DFT (r2SCAN) run on ordered Cd0.5Zn0.5O (R3m), (10-10) biaxial strain, ε = +1.5% finished: calculated smallest valence-to-conduction band gap at the same k-point = 0.324 eV
PBE+D3(BJ) run on zinc-blende AlP, +1.6% biaxial strain parallel to (001), zero out-of-plane strain finished: calculated smallest valence-to-conduction band gap at the same k-point = 3.012 eV [lab value: unstrained AlP (zincblende, F-43m): smallest direct gap 3.63 eV (at zone centre, extrapolated to 0 K)]
GW (G₀W₀@PBE) run on cubic CsO4Cl finished: calculated smallest valence-to-conduction band gap at the same k-point = 8.538 eV
DFT (LDA) run on Ba2PbGeF12 (C2/m), uniaxial strain ε = -1.5% along [010] finished: calculated smallest valence-to-conduction band gap at the same k-point = 3.215 eV
DFT (r2SCAN) run on ScAlO3 (C2/m), -2.25% biaxial strain in the (001) plane finished: calculated smallest valence-to-conduction band gap at the same k-point = 4.577 eV
PBE0@PBE run on AgZnF3 (Cmcm), at 16 GPa finished: calculated smallest valence-to-conduction band gap at the same k-point = 4.272 eV
LAK run on Li4BaSe2I2 (P4/mmm) finished: calculated smallest valence-to-conduction band gap at the same k-point = 1.784 eV
HSE06@PBE run on ordered GaTe0.5Se0.5 (P63mc) finished: calculated smallest valence-to-conduction band gap at the same k-point = 1.067 eV [lab value: GaTe0.5Se0.5 (alloy, monoclinic, C2/m): band gap 1.8 eV (nanostructure, photoluminescence)]
PBE0@PBE run on Pb2TeO5 (C2/m) finished: calculated smallest valence-to-conduction band gap at the same k-point = 3.715 eV
optB88-vdW run on CdZn2S2Se (I-4m2) finished: calculated smallest valence-to-conduction band gap at the same k-point = 1.098 eV
hybrid DFT (HSE06) run on ordered InAs0.75P0.25 (P-43m) finished: calculated smallest valence-to-conduction band gap at the same k-point = 0.444 eV
DFT (PBEsol) run on anduoite (RuAs2), external pressure of 4 GPa finished: calculated smallest valence-to-conduction band gap at the same k-point = 0.823 eV
GW (G₀W₀@PBE) run on RbBr (Pm-3m), (001) biaxial strain, ε = -2% finished: calculated smallest valence-to-conduction band gap at the same k-point = 7.071 eV [lab value: unstrained RbBr (rocksalt, Fm-3m): band gap 7.4 eV]
DFT (PBEsol) run on double perovskite Sr2ZnMoO6 (I4/m) finished: calculated smallest valence-to-conduction band gap at the same k-point = 2.432 eV
DFT (r2SCAN) run on Zn3InAlO6 (R3m), uniaxial strain ε = -2.4% along [1-100] finished: calculated smallest valence-to-conduction band gap at the same k-point = 1.806 eV
DFT (PBEsol) run on MgScGaO4 (R3m), +3% biaxial strain parallel to (0001), zero out-of-plane strain finished: calculated smallest valence-to-conduction band gap at the same k-point = 3.007 eV
DFT (LDA) run on WMoSe4 (P-6m2), -1.2% biaxial strain in the (0001) plane finished: calculated smallest valence-to-conduction band gap at the same k-point = 1.530 eV [lab value: unstrained WMoSe4 (alloy, P63/mmc): smallest direct gap 1.6 eV (80 K, reflectance)]
DFT (PBE) run on AlTaO4 (P-4m2) finished: calculated smallest valence-to-conduction band gap at the same k-point = 3.078 eV
DFT (r2SCAN) run on ordered Mg0.75Zn0.25S0.5Se0.5 (I4/mmm), +2.25% strain along [100], no Poisson relaxation finished: calculated smallest valence-to-conduction band gap at the same k-point = 1.621 eV
GFN1-xTB (tight binding) run on Cu5FBr4 (I4/mmm), external pressure of 6 GPa finished: calculated smallest valence-to-conduction band gap at the same k-point = 0.979 eV
DFT (r2SCAN) run on beta-Si3N4 finished: calculated smallest valence-to-conduction band gap at the same k-point = 5.204 eV [lab value: Si3N4 (c (cubic), Fd-3m): band gap 4.8 eV]
hybrid DFT (HSE06) run on CuInCl4 (Cmmm), external pressure of 6 GPa finished: calculated smallest valence-to-conduction band gap at the same k-point = 1.287 eV
DFT (PBEsol) run on ordered Mg2Ge0.5Si0.5O4 (F-43m) finished: calculated smallest valence-to-conduction band gap at the same k-point = 3.904 eV
HSE06@PBE run on In6ClBr5 (C2/m) finished: calculated smallest valence-to-conduction band gap at the same k-point = 1.530 eV
DFT (PBEsol) run on InGaSe2, sheet, on the lattice of InGaS2 finished: calculated smallest valence-to-conduction band gap at the same k-point = 1.774 eV
hybrid DFT (HSE06) run on rhombohedral BiFeO3 (R3c), external pressure of 8 GPa finished: calculated smallest valence-to-conduction band gap at the same k-point = 3.453 eV, largest on-site spin moment = 4.099 μ_B [lab value: BiFeO3 (rhombohedrally distorted perovskite, R3c) at ambient pressure: ordered moment 4.11 μB (single crystal, for Fe)]
DFT (PBE) run on MgTiO3 (C2/m), +4.5% biaxial strain parallel to (001), zero out-of-plane strain finished: calculated smallest valence-to-conduction band gap at the same k-point = 2.896 eV [lab value: unstrained MgTiO3 (R-3): band gap 3.7 eV (298 K)]
hybrid DFT (HSE06) run on ordered Sn0.5Ge0.5S0.5Se1.5 (P3m1), uniaxial strain ε = +1% along [1-100] finished: calculated smallest valence-to-conduction band gap at the same k-point = 1.149 eV
RPBE run on ordered Si0.5Ge0.5O2 (Cmmm) finished: calculated smallest valence-to-conduction band gap at the same k-point = 2.523 eV
GW (G₀W₀@PBE) run on MgCd2S2Se (P3m1) finished: calculated smallest valence-to-conduction band gap at the same k-point = 2.320 eV
DFT (r2SCAN) run on ZrO2 (I4/m) finished: calculated smallest valence-to-conduction band gap at the same k-point = 4.833 eV [lab value: ZrO2 (monoclinic, P21/c): smallest direct gap 5.3 eV (electron energy loss spectroscopy)]
DFT (PBE) run on PbSnO3 (Amm2), +2.25% biaxial strain parallel to (010), zero out-of-plane strain finished: calculated smallest valence-to-conduction band gap at the same k-point = 1.319 eV [lab value: unstrained PbSnO3 (Fd-3m): band gap 2.8 eV (powder, UV-vis diffuse reflectance)]